AuCoMn2Sb2 (P-4m2, #115) / LDA / net moment 1.33 μB per atom
In8CuAuNi2 (P422, #89), applied [001]–[110] shear of +1.5% / r2SCAN / calculated band gap 0.00 eV
C20H14N2S6 (P21/c, #14), P = 3 GPa / HSE06+D3(BJ) (remark: without LO-TO splitting) / top optical phonon 3243 cm⁻¹
AgCu2Au (P4/mmm, #123) / HSE12s / volume 15.0 Å³ per atom
Ni2In-type SrF2, P = 12 GPa / LDA / calculated smallest direct gap 6.622 eV
AlRu4Nb (F-43m, #216) / r2SCAN / density 9.605 g/cm³ / mean distance to the nearest neighbour 2.655 Å / lattice constant a 7.130 Å / mean distance from the Ru site to its 6 nearest neighbours 2.521 Å
IrLi2NaH6 (P-3m1, #164) / PBEsol / mean electron mass 0.56 electron masses
Cu2InGaO4 (P-6m2) / BEEF-vdW / volume 13.0 Å³ per atom
NiFeLa2O6 (R-3, #148) / MS-B86bl / net moment 0.40 μB per atom
HgGeSe (Pmn21, #31), +1.2% biaxial strain parallel to (001) / PBEsol / lattice constant a 3.789 Å / lattice constant b 7.194 Å / lattice constant c 5.553 Å / density 7.727 g/cm³ / mean distance to the nearest neighbour 2.738 Å / shortest distance from Ge to its first shell of neighbours 2.599 Å
CS14 (R-3m), at 4 GPa / HSE06+D3 / lattice constant a 10.12 Å / lattice constant c 10.83 Å / density 2.387 g/cm³ / mean distance to the nearest neighbour 1.928 Å / shortest distance from S to its first shell of neighbours 1.540 Å / longest distance from S to its first shell of neighbours 2.026 Å [experimental value: CS14 (R-3m) at ambient pressure: a = 10.668, c = 11.551 Å (diffraction)]
Co3AgCu4 (P2/m) / WC (remark: doubtful: it includes the strain energy of another functional's geometry) / energy of formation 0.24 eV per atom
SbB3N4 (Amm2, #38) / r2SCAN (remark: doubtful) / energy of formation -0.41 eV per atom
Zr3Rh2PdAl3 (P-62m) / HSE06 (remark: doubtful: it includes the strain energy of another functional's geometry) / energy of formation -1.01 eV per atom
Ti4RhCu (Cmmm) / PET-MAD-S 1.6 (machine-learned potential) / shear modulus (Hill average) 61.24 GPa / Young's modulus (Hill average) 159.4 GPa / Poisson's ratio (Hill average) 0.301 / longitudinal speed of sound in a polycrystal 5.761 km/s / transverse speed of sound in a polycrystal 3.074 km/s / elastic Debye temperature 412.0 K
Al4La2Si4ON (P4/mmm, #123) / MACE-MPA-0 (machine-learned potential) (remark: doubtful: it relaxed to a cell whose proportions differ from the given one's by over 8%) / lowest optical phonon at the zone centre (negative if imaginary) -56.39 cm⁻¹
CuPd2Sc3 (P-3m1, #164) / HISS / density of states within about 0.4 eV of the Fermi level 0.500 states/eV per atom
RhCs3ClF5 (Cm, #8), with the lattice vectors of Rb3RhClF5 / vdW-DF-cx / calculated smallest direct gap 1.928 eV
AgPt2Ni3 (Cm, #8) / r2SCAN (remark: doubtful: it includes the strain energy of another functional's geometry) / energy of formation 0.06 eV per atom
Ga4RhRu5Mn2 (Cm, #8) / r2SCAN (remark: not the ground state) / density of states within about 0.4 eV of the Fermi level 0.570 states/eV per atom / spin polarisation near the Fermi level 33.29 % / largest spin moment on one atom 3.434 μB
InGe3O6H3 (R3m, #160) / r2SCAN / energy of formation -1.05 eV per atom
alpha-quartz GeO2 (P3121) / MN12-SX / calculated band gap 5.23 eV [experimental value: band gap 6.6 eV (hexagonal, quartz type)]
AlCuMg2 (P63/mmc, #194) / EAM (force field) / bulk modulus 60 GPa
SnS3 (P21/m, #11), P = 1.5 GPa / r²SCAN+rVV10 / onset of strong absorption (10 per μm) 1.068 eV / reflectance at 589 nm 40.84 % / refractive index at 589 nm 3.363 / extinction coefficient at 589 nm 1.924 / refractive index at 193 nm 1.747 / extinction coefficient at 193 nm 1.812
NiSi2P3 (Imm2, #44), uniaxial strain ∥ [001]: +1.5% / r2SCAN / volume 17.2 Å³ per atom
Ag3NiCo2 (P3m1, #156), -1% biaxial strain parallel to (0001) / PBEsol+DMFT / calculated band gap 0.00 eV
Mn2NbZr (P4/mmm, #123) / r2SCAN (remark: doubtful) / mean Fermi velocity 4.058 10⁵ m/s
Cs2TiBr4I2 (Immm) / PBEsol / lowest optical phonon at the zone centre (negative if imaginary) 23.74 cm⁻¹
HgZnSSe (P3m1, #156) / vdW-DF-C09 / calculated smallest direct gap 0.511 eV
Ga4ZnNi3Sr2 (P-4m2, #115) / PET-OMat-S (machine-learned potential) (remark: without LO-TO splitting) / top optical phonon 208 cm⁻¹
AlNaSe2 (I-42d, #122) / MACE-MPA-0 (machine-learned potential) / shear modulus (Hill average) 7.86 GPa / Young's modulus (Hill average) 21.74 GPa / elastic constant C11 68.15 GPa / elastic constant C12 25.34 GPa / elastic constant C13 28.41 GPa / elastic constant C33 26.30 GPa
GaTi3N (Cmcm, #63) / PBEsol / elastic Debye temperature 618.1 K